Calculated properties

[r²SCAN+rVV10] Cs2Si2Te5 in P213: shear modulus = 5 GPa, Young's modulus = 14 GPa
[HSE06] WSeS in P-3m1, no. 164: theoretical least direct gap = 1.20 eV [experiment: WSeS (alloy, P63/mmc): optical gap = 1.77 eV (1 layer, micro-photoluminescence peak)]
[r2SCAN] AlB2-type CaB2(10-11) surface: work function = 4.00 eV
[r2SCAN] CoNiBe2 in P4/mmm, no. 123: formation energy = -0.35 eV per atom
[r2SCAN] CdAl2O4(100) surface in Pnma, no. 62: ionization potential = 4.90 eV
[r2SCAN] BiAlTeO6 in P-31c, (0001) surface: surface energy = 0.83 J/m²
[HSE06] InZrI3 in P-31m: theoretical band gap = 1.24 eV
[r²SCAN+rVV10] ordered GaSb0.5As0.5 in Pmn21, no. 31: shear modulus = 40 GPa, Young's modulus = 100 GPa